[PBEsol] MoNi4 (space group I4/m), +1.5% [110] uniaxial strain: density of states N(E) averaged over approximately EF ± 0.2 eV = 1.012 states/eV per atom, strain energy = 1.667 meV/atom, σ_uniaxial (tensile > 0) = 3.416 GPa
[PBEsol] LiLa2NbO6 (space group R3) (remark: without LO-TO splitting): highest-frequency Γ mode without LO–TO splitting = 729 cm-1
[r2SCAN] MgAl2HfO6 (space group R3): calculated smallest direct gap = 5.936 eV
[MACE-MPA-0 (machine-learned potential)] Ru2Co4PtGeSi4 (space group I4mm): formation energy from the elements = -0.4 eV per atom
[AK13] bismuth tungsten oxide (space group C2/m), -3% [010] uniaxial strain: hole eff. mass (directional harmonic avg.) = 2.464 m0
[vdW-DF-cx] Al5N2As2Sb (space group R3m) (remark: doubtful: it includes the strain energy of another functional's geometry): formation energy from the elements = -0.4 eV per atom
[r2SCAN] Sr2OsZnO6 (space group C2/m): magnetic moment = 0.2 μB/atom
[PET-OMat-S (machine-learned potential)] rock-salt cobaltous oxide, biaxial ε∥ = -1.6%, (110) plane (remark: not the ground state): average volume per atom = 10 Å³ per atom; vs experimental value: unstrained CoO (Fm-3m): volume 9.71 Å³/atom (diffraction)
[SOGGA] RbAg3F6 (space group Cmmm): formation energy from the elements = -1.4 eV per atom
[PET-OMAD-S (machine-learned potential)] InSc2CSn (space group P4/mmm) (remark: without LO-TO splitting): highest-frequency Γ mode without LO–TO splitting = 527 cm-1
[OFR2] Zr3TaSe8 (space group P2/m): density of states N(E) averaged over approximately EF ± 0.4 eV = 0.311 states/eV per atom
[HSE06] ordered YAs0.5Sb0.5 (space group P3m1), pressure: 3 GPa: calculated band gap Eg = 0.0 eV
[SOGGA] ordered Ta0.5Nb0.5Co2 (space group P-3m1), ordered, space group P-3m1, 62% unlike pairs (remark: doubtful: it includes the strain energy of another functional's geometry): formation energy from the elements = -0.2 eV per atom
[LDA] CaNi4O8 (space group R-3m) (remark: doubtful: it includes the strain energy of another functional's geometry): formation energy from the elements = -1.5 eV per atom
[GAM] Ba2LaCoO6 (space group Fm-3m), +2% biaxial strain parallel to (001), zero out-of-plane strain (remark: doubtful: this method may have relaxed the cell to another structure than the given one): density of states N(E) averaged over approximately EF ± 0.2 eV = 0.573 states/eV per atom, spin polarization near the Fermi level = -93.26 %, strain energy = 5.013 meV/atom, average in-plane stress (tensile positive) = 2.834 GPa
[PBEsol+SOC] RuNiAl2 (space group P4/mmm): density of states N(E) averaged over approximately EF ± 0.2 eV = 0.349 states/eV per atom
[r2SCAN] CoPdGeSi3 (space group R3m), on the lattice of CoNiGeSi3: elastic tensor component C33 = 324.9 GPa, elastic tensor component C44 = 47.87 GPa, νH = 0.404, aggregate compressional wave velocity VP = 6.787 km s⁻¹, transverse sound velocity vt of the polycrystalline aggregate = 2.723 km s⁻¹, θD^el = 389.0 K
[PBEsol] NaMg4PAs2 (space group P4/mmm) (remark: doubtful: the cell is unstable against strain in DFT): elastic tensor component C11 = 88.33 GPa, elastic tensor component C12 = 15.19 GPa, elastic tensor component C13 = 8.54 GPa, elastic tensor component C33 = 51.57 GPa, elastic tensor component C44 = -14.19 GPa
[r2SCAN] Cd2Ge2Sb3P (space group C2), on the lattice of Zn2Ge2Sb3P: average nearest-neighbour interatomic distance = 2.442 Å, mean distance d_avg of the 4 nearest atoms from the Cd site = 2.651 Å
[r2SCAN] LiZrPtGa (space group F-43m): median optical transition energy = 3.368 eV
[LDA] ordered GeS0.25Se0.75 (space group Pm), -1% [010] uniaxial strain (remark: doubtful: it relaxed to a cell whose proportions differ from the given one's by over 8%): average volume per atom = 22 Å³ per atom
[r²SCAN0] silicon(IV) oxide (space group Cc), biaxial ε∥ = +0.75%, (001) plane: calculated smallest direct gap = 8.457 eV; vs experimental value: unstrained SiO2 (P42/mnm): optical gap 8.75 eV (single crystal, 290 K, optical absorption threshold)
[HSE06] iron dibromide (space group C2/m), fixed MnBr2 cell: largest single-site spin moment (m_max) = 3.719 Bohr magnetons; vs experimental value: unstrained FeBr2 (P-3m1): ordered moment 3.9 μB (for Fe)
[HSE06+D3(BJ)] C2CdN2Se2 (space group C2/m), at 0.5 GPa: calculated smallest direct gap = 2.950 eV
[GAM] LaAgSeTe (space group R-3m): hole eff. mass (directional harmonic avg.) = 0.737 m0
[r2SCAN] GeSnO3 (space group Pm-3m): average volume per atom = 13 Å³ per atom
[PBEsol+D3] CaN6 (space group P21/m): average volume per atom = 13 Å³ per atom
[PBEsol] Ta3Hg (space group Pm-3n) (remark: doubtful): density of states N(E) averaged over approximately EF ± 0.2 eV = 1.562 states/eV per atom
[PBEsol] LiLa2RuO6 (space group P21/c) (remark: doubtful: the gap is so narrow that the bands may be inverted): hole eff. mass (directional harmonic avg.) = 2.122 m0
[PBEsol] ordered Fe3Sn0.5Si0.5 (space group P4/mmm), ferromagnetically ordered: magnetic moment = 1.4 μB/atom
[r2SCAN] tantalum(IV) carbide (space group P-62m), -3% biaxial strain parallel to (10-10), zero out-of-plane strain: average nearest-neighbour interatomic distance = 2.122 Å, min. C–1NN distance = 2.106 Å, longest C–X distance (X = first-shell neighbor) = 2.163 Å
[HSE06] W2Rh2CoAl5 (space group P1), P1-type ordering (remark: doubtful: it includes the strain energy of another functional's geometry): relative energy vs. C2/m ordering = -0.073 meV/atom